DFT results

Within HSE06, K2HgF2 (space group P4/nmm) is found to have a calculated band gap Eg of 1.83 eV.
Within r2SCAN+rVV10, o-LiMnO2 is found to have a calculated band gap Eg of 1.55 eV.
Within r2SCAN, AgFe3O6 (space group R3) is found to have a calculated band gap Eg of 0.25 eV.
Within r2SCAN, KNaSnSi (space group C2/c) is found to have a calculated band gap Eg of 0.97 eV.
CsTaB2O6 (space group Cm) was studied in HSE06, where its calculated band gap Eg equals 4.88 eV.
LuOF (space group R-3m) was studied in DD-r2SCANH with spin-orbit coupling, where its calculated band gap Eg equals 8.55 eV.
monoclinic CsLiSO4 was studied in r2SCAN0, where its calculated band gap Eg equals 8.43 eV.
Cu2CdCl4 (space group I-4) was studied in HSE06, where its calculated band gap Eg equals 2.48 eV.
Within HSE06+D3, Sr3ICl5 (space group R3m) is found to have a calculated band gap Eg of 5.70 eV.
Al3B2P3O12(PO4)2 (space group I-4) was studied in HSE06, where its calculated band gap Eg equals 7.95 eV.
In experiments on VMoO5 (P4/n), the band gap is 1.6 eV (photoacoustic spectroscopy). VMoO5 (space group P4/n) was studied in HSE06+D3, where its calculated band gap Eg equals 1.74 eV.
Experiment gives GeO2 (rutile, P42/mnm) a band gap of 4.68 eV (10 K, optical absorption). GeO2 (space group R32) was studied in HSE06, where its calculated band gap Eg equals 5.71 eV.